According to r2SCAN, LuIr4B4 (space group I41/acd) has a computed E$_{g}$ of 0.00 eV.
According to r2SCAN+rVV10, K4TeI2 (space group P-3m1) has a computed E$_{g}$ of 2.84 eV.
According to HSE06, InNa$_{5}$O$_{4}$ (space group Pmmn) has a computed E$_{g}$ of 3.31 eV.
According to r2SCAN, N$_{12}$OP$_{6}$Sr$_{4}$ (space group I$\bar{4}$3m) has a computed E$_{g}$ of 3.87 eV.
At the HSE06 level, InK$_{3}$La$_{2}$O$_{6}$ (space group C2/m) shows a computed E$_{g}$ of 4.37 eV.
According to r2SCAN, hafnium oxide sulfate (space group C2/c) has a computed E$_{g}$ of 4.41 eV.
At the HSE06 level, BeCs$_{2}$O$_{2}$ (space group P2$_{1}$/c) shows a computed E$_{g}$ of 4.42 eV.
According to r2SCAN+rVV10, NaHf2ZrN4 (space group R3m) has a computed E$_{g}$ of 0.00 eV.
According to HSE06+D3, LaSeI (space group R-3m) has a computed E$_{g}$ of 3.25 eV.
At the HSE06 level, H$_{4}$K$_{2}$Pt (space group P4$_{2}$/mnm) shows a computed E$_{g}$ of 4.44 eV.
According to HSE06, Pb2ScSbO6 (space group Fm-3m) has a computed E$_{g}$ of 3.88 eV.
According to HSE06, copper selenophosphate (space group Pmn2$_{1}$) has a computed E$_{g}$ of 1.07 eV. In the lab, it shows a band gap of 1.35 eV (optical band gap).